Computed values

At the WC level, Nb2CSn MAX phase in P63/mmc shows an electronic density of states near the Fermi level (within about 0.2 eV) of 0.449 states/eV per atom.
At the LAK level, Mn3AuZn4 in Cmmm shows an electronic density of states near the Fermi level (within about 0.2 eV) of 0.529 states/eV per atom, a spin polarization P close to the Fermi level of -37.60 % and a largest local magnetic moment (spin contribution) of 3.720 μ_B.
According to DFT (r2SCAN), Fe2CuNi5 in Pmmm (biaxially strained by +0.5% in the (001) plane) has an electronic density of states near the Fermi level (within about 0.2 eV) of 0.542 states/eV per atom, a spin polarization P close to the Fermi level of -49.94 % and a largest local magnetic moment (spin contribution) of 3.229 μ_B.
At the DFT (LDA) level, fluorite-type CoSi2 (under 6 GPa) shows an electronic density of states near the Fermi level (within about 0.2 eV) of 0.331 states/eV per atom and an average electron speed at the Fermi level of 7.621 10⁵ m/s.
At the DFT-PBE level, Zr2OsCu in P4/mmm shows an electronic density of states near the Fermi level (within about 0.2 eV) of 0.806 states/eV per atom and an average electron speed at the Fermi level of 3.231 10⁵ m/s.
According to DFT-PBE, CrSbS3 in P3m1 has an electronic density of states near the Fermi level (within about 0.2 eV) of 0.433 states/eV per atom, a spin polarization P close to the Fermi level of 98.44 % and a largest local magnetic moment (spin contribution) of 3.433 μ_B. Experimentally, CrSbS3 (Pnma) has an ordered moment of 2.37 μB (for Cr, neutron powder diffraction).
At the DFT-PBE level, PdAuSn8 in C222 (uniaxially strained by -0.8% along [010]) shows an electronic density of states near the Fermi level (within about 0.2 eV) of 0.367 states/eV per atom.
According to DFT-PBE, AlAu in R-3m has an electronic density of states near the Fermi level (within about 0.2 eV) of 0.356 states/eV per atom.
According to LDA (VWN), WCrP2I2 in P-6m2 has an electronic density of states near the Fermi level (within about 0.2 eV) of 0.641 states/eV per atom.
At the DFT-PBE level, RuNiAgAl in F-43m shows an electronic density of states near the Fermi level (within about 0.2 eV) of 1.089 states/eV per atom, an average electron speed at the Fermi level of 2.556 10⁵ m/s, a G_VRH of 40.38 GPa, a VRH Young's modulus of 112.0 GPa, a C11 of 185.5 GPa and a C12 of 155.8 GPa.
At the WC level, Pt2Pd2GeSi3 in Pm shows an electronic density of states near the Fermi level (within about 0.2 eV) of 0.245 states/eV per atom.
At the optB88-vdW level, NaPb in Pm-3m shows an electronic density of states near the Fermi level (within about 0.2 eV) of 0.456 states/eV per atom, an average electron speed at the Fermi level of 10.94 10⁵ m/s and a ΔE relative to P4/mmm of -3.71 meV atom⁻¹.